Calculated properties

NbW3S8 in Pmm2, neutral W vacancy (site 2 of 3), 24-atom cell | PBE+D3(BJ) | density of states within about 0.4 eV of the Fermi level: 0.558 states/eV per atom
NaIn2 in P6/mmm, (10-11) surface, 13.8 Å film | PBE+D3 | density of states within about 0.2 eV of the Fermi level: 0.447 states/eV per atom
VGe2Sb in R3m, (11-20) surface, 5.5 Å film | LDA+SOC (remark: doubtful: it includes the strain energy of another functional's geometry) | surface energy: 0.77 J/m²
CdZnO2 in P3m1, neutral Cd vacancy, 36-atom cell | PBE+D3 | net spin moment of the cell: 1.996 μB | largest spin moment on one atom: 0.339 μB
ordered GaP0.25As0.75 in R3m, no. 160, Sn substitutional on As (site 1 of 3), 1 in 12 | DFT (PBEsol) (remark: doubtful: the moment doesn't fit the electron count, so bands are partly filled on this k-mesh) | net spin moment of the cell: 0.559 μB | largest spin moment on one atom: 0.114 μB
zinc-blende GaP in F-43m, (110) surface, 7.8 Å film | WC | calculated smallest direct gap: 1.735 eV [measured: bulk GaP (F-43m): smallest direct gap 2.78 eV (E0 end point of the alloy series)]
ScNbRu2Si2 in Pmn2_1, no. 31 | PET-OMat-S (machine-learned potential) | bulk modulus: 186 GPa
1T-stannic selenide in P-3m1, no. 164, freestanding sheet, 4 layers | HSE06@PBE | ionization potential: 6.28 eV
bct elemental tin in I4/mmm, no. 139, As on a lattice site, 1 in 32 | DFT (PBE) | density of states within about 0.4 eV of the Fermi level: 0.485 states/eV per atom
BaSrTi2O6 in R3m, neutral Ti vacancy (site 2 of 2), 30-atom cell, from the pure elements | DFT (PBE) | defect formation energy: 13.93 eV
beta-trisilicon tetranitride, S substitutional on N (site 1 of 2), 1 in 24 | DFT (PBE) (remark: doubtful: it includes the strain energy of another functional's geometry) | substitution energy: 5.36 eV
LaVN2F2 in Imma, no. 74, (110) face, 5.3 Å film | PW91 | electron affinity: 3.60 eV
ordered W0.5Mo0.5Te2 in Cm, no. 8 | PBE+D3(BJ) (remark: doubtful) | mean electronic relative permittivity: 17.48 | long-wavelength refractive index (mean over directions): 4.180
germanium(II) selenide (GeSe), neutral Se vacancy defect in a sheet, 36-atom cell | DFT (PBEsol) | ionization potential: 4.54 eV
tantalum disulphide (TaS2), freestanding sheet | DFT (PBE) | density of states within about 0.4 eV of the Fermi level: 0.436 states/eV per atom
NiAs-type nickel bismuthide, (11-20) face, 8.2 Å film | r2SCAN meta-GGA | work function: 4.39 eV